Computed values

* GeSi5 (space group I-4m2), -0.5% biaxial strain in the (110) plane: GGA-PBEsol cell volume per atom 20.4 Å3/atom
* cubic lanthanum aluminate (space group Pm-3m), uniaxial [111] strain of -1.5%: GGA-PBE cell volume per atom 11.0 Å3/atom [lab value: unstrained LaAlO3 (Pm-3m): volume 11.11 Å³/atom (diffraction)]
* In2GaP3 (space group P3m1): PET-OMat-S (machine-learned potential) cell volume per atom 24.6 Å3/atom
* GaAlTe3 (space group Cm): GGA-PBEsol cell volume per atom 28.2 Å3/atom
* ordered In0.25Ga0.25Al0.5N (space group Pm), (001) plane strained biaxially by +1%: PET-OMat-S (machine-learned potential) cell volume per atom 12.3 Å3/atom
* K5NBr2 (space group P4/mmm): SevenNet-0 (machine-learned potential) cell volume per atom 41.8 Å3/atom
* alpha-quartz silica, (0001) plane strained biaxially by -1.2%: GGA-PBEsol cell volume per atom 12.6 Å3/atom [lab value: unstrained SiO2 (P3121): volume 12.56 Å³/atom (diffraction)]
* iron distannide (FeSn2) (space group Fmmm): GGA-PBE cell volume per atom 19.1 Å3/atom [lab value: FeSn2 (I4/mcm): volume 18.92 Å³/atom (295 K, diffraction)]
* Mo3Fe3Ge2 (space group Pmmm), uniaxial [100] strain of -1.5%: GGA-PBE cell volume per atom 13.8 Å3/atom
* ordered Mg0.5Zn0.5Al2O4 (space group F-43m), (001) plane strained biaxially by +2.4%: rigid-ion Morse (force field) cell volume per atom 9.5 Å3/atom
* ordered Sr0.5Ca0.5Hf0.5Zr0.5O3 (space group F-43m), under 6 GPa pressure: GGA-PBEsol cell volume per atom 13.3 Å3/atom
* HfWO5 (space group I4mm): GGA-PBEsol cell volume per atom 19.2 Å3/atom
* Al3P2As (space group P-3m1): GGA-PBEsol cell volume per atom 16.7 Å3/atom
* Fe2CoNi (space group Pmmm), uniaxial [010] strain of -0.5%: MACE-MPA-0 (machine-learned potential) cell volume per atom 11.5 Å3/atom
* InLiO (space group P4/mmm): PW91 cell volume per atom 13.9 Å3/atom
* ordered Ge0.4375Si0.5625 (space group Pm): PET-OMat-S (machine-learned potential) cell volume per atom 21.7 Å3/atom
* Al3InAs4 (space group P-43m): r²SCAN cell volume per atom 24.1 Å3/atom
* ordered Hf0.2Zr0.4Ti0.4N (space group R-3m), uniaxial [0001] strain of +2%: PET-OMAD-S (machine-learned potential) cell volume per atom 10.8 Å3/atom
* Ti2TaMo3 (space group Cmmm), +2% biaxial strain in the (001) plane: EAM (force field) cell volume per atom 17.0 Å3/atom
* BaCaTiSnO6 (space group I-4): rigid-ion Morse (force field) cell volume per atom 12.7 Å3/atom
* 2H-MoSSe (space group P63mc), at 1 GPa: r²SCAN+D3(BJ) cell volume per atom 18.7 Å3/atom
* Sr2HfRuO6 (space group I4/m), (001) plane strained biaxially by -1%: MACE-MPA-0 (machine-learned potential) cell volume per atom 13.1 Å3/atom
* InGa6Sb7 (space group R3m), uniaxial [11-20] strain of +2%: r²SCAN cell volume per atom 30.1 Å3/atom
* TaWS2Se2 (space group P3m1), (0001) plane strained biaxially by +1.2%: r²SCAN+D3(BJ) cell volume per atom 20.4 Å3/atom